- CsRbLi2Sn2S4 in Cm: MACE-MPA-0 (machine-learned potential) volume per atom 29.9 Å³ per atom
- Sr6Al4As5P3 in P1: MS-B86bl orientationally averaged effective hole mass (harmonic average) 0.363 m_0
- NaMoIn2F6 in Fm-3m: HSE06 hybrid DFT volume per atom 16.4 Å³ per atom
- fluorite CeO2: DFT-LDA E_form -3.84 eV atom⁻¹; vs measured: formation enthalpy -1088.7 kJ/mol (298 K)
- Ni2AuGa in P4/mmm: DFT (PBEsol) GH 75.92 GPa, Young's modulus E in the Hill approximation 201.1 GPa, C11 271.7 GPa, C12 130.4 GPa, C13 166.5 GPa, C33 250.5 GPa
- TiNbMo4 in F-43m: DFT-LDA volume per atom 16.2 Å³ per atom
- VFeCoGe in F-43m: DFT (PBEsol) net spin moment 0.49 μ_B/atom; vs measured: VFeCoGe (alloy, Im-3m): saturation moment per atom 0.4481 μB (100 K, magnetization isotherm to 3 T)
- CdIr2Sn2 in P-3m1: r2SCAN meta-GGA (remark: without LO-TO splitting) highest Γ-point phonon frequency 190 cm⁻¹
- CaSrSTe in R3m: DD-PBE0 calculated E_gap 2.67 eV
- In2GaF5 in I4mm, +1% uniaxial strain along [110]: r²SCAN+rVV10 cell length a 5.867 angstrom, length of lattice vector c 8.810 angstrom, D_calc 4.320 g cm⁻³, mean nearest-neighbor separation 2.017 angstrom, shortest Ga–neighbor distance in the first coordination shell 1.792 angstrom, distance from Ga to its farthest first-shell neighbor 1.871 angstrom
- CuGaGe in F-43m: HISS volume per atom 16.3 Å³ per atom
- Al2AsSb in C222: optB88-vdW volume per atom 26.6 Å³ per atom
- BaAu2SiO3Se in P1: DFT (PBEsol) polycrystalline shear wave velocity 1.376 km/s, Debye temperature from elastic constants 172.0 K
- YGaV2O8 in I-4: HSE06 hybrid DFT calculated E_gap 3.38 eV
- NbAs in I4_1md, +1% biaxial strain in the (110) plane: DFT (PBEsol) lowest optical phonon frequency at Γ (imaginary shown as negative) 146.2 cm⁻¹
- BaCu2SiS4 in I-42m: mBJ orientationally averaged effective hole mass (harmonic average) 1.012 m_0
- Sr2HfZr2O8 in C2/m: MACE-MPA-0 (machine-learned potential) GH 37.57 GPa, Young's modulus E in the Hill approximation 100.0 GPa, highest Gamma-point phonon wavenumber of the calculated cell 606.6 cm⁻¹, ΔH_mix relative to Sr2Hf3O8 (C2/m) and Sr2Zr3O8 (C2/m) -0.762 meV per atom, νH 0.331, polycrystalline longitudinal sound velocity 5.253 km/s
- In2TeS in Pmn2_1, +2% uniaxial strain along [001], other dimensions held: r2SCAN meta-GGA calculated E_gap 1.38 eV
- KNaPb2Br6 in R3: HSE06 hybrid DFT calculated E_gap 3.48 eV
- Fr2KAsH2F4 in I4/mmm: HSE06 hybrid DFT volume per atom 20.6 Å³ per atom
- In4Co4BiSb3 in P-43m, +2% uniaxial strain along [110]: r²SCAN+SOC average DOS within approximately ±0.4 eV of the Fermi level 0.747 states/eV per atom, strain energy per atom 2.272 meV per atom, applied uniaxial stress (σ > 0 for tension) 1.854 GPa
- delta-GaSe in P63mc, +2% uniaxial strain along [11-20]: r²SCAN+D3(BJ) volume per atom 24.8 Å³ per atom; vs measured: unstrained GaSe (P63mc): volume 24.41 Å³/atom (diffraction)
- CaAg5Mg in I-4m2: LAK average DOS within approximately ±0.2 eV of the Fermi level 0.379 states/eV per atom
- Nd2O3 in C2/m: PET-OMat-S+D3(BJ) (machine-learned potential) volume per atom 15.3 Å³ per atom; vs measured: Nd2O3 (P321): volume 15.35 Å³/atom (diffraction)